According to DD-RSH-CAM, cesium iridium oxide (CsIrO2) (space group R-3m) has a theoretical smallest direct gap of 4.094 eV.
At the HSE06 level, beryllium magnesium oxide (BeMg2O3) (space group Imm2) shows a theoretical smallest direct gap of 5.842 eV.
At the TPSSh level, Al2InNP2 (space group I-4m2) (ε = -4.5% along [001], all other strain components zero) shows a theoretical smallest direct gap of 1.266 eV.
According to evGW0@r2SCAN, Ag2GeTe2Se (space group Cmc2_1) has a theoretical smallest direct gap of 0.629 eV.
According to MN15, ordered SrTe0.25Se0.75 (space group R-3m) has a theoretical smallest direct gap of 4.248 eV.
According to DSH, barium zirconium selenide (space group Cmmm) has a theoretical smallest direct gap of 1.047 eV.
According to LDA, potassium silver iridium chloride (K2AgIrCl6) (space group P-3m1) (uniaxial [1-100] strain of +1%) has a theoretical smallest direct gap of 1.666 eV.
At the WC level, β-cristobalite-type germanium dioxide (space group I-42d) (+3% biaxial strain parallel to (001)) shows a theoretical smallest direct gap of 3.943 eV. In the lab, unstrained GeO2 (rutile, P42/mnm) shows a band gap of 4.68 eV.
At the LDA level, indium gallium sulfide (InGaS3) (space group Cmc2_1) shows a theoretical smallest direct gap of 1.687 eV. In the lab, InGaS3 (P61) shows a band gap of 2.73 eV (imaging spectroscopic ellipsometry).
According to HSE06, Y2C3N6 (space group C2/m) has a theoretical smallest direct gap of 3.800 eV.
At the HSE06 level, lithium fluoride shows a theoretical smallest direct gap of 11.48 eV. When it is measured, the band gap is 13.7 eV (single crystal, optical absorption).
According to HSE06, MgPbS2 (space group C2/m) has a theoretical smallest direct gap of 2.462 eV.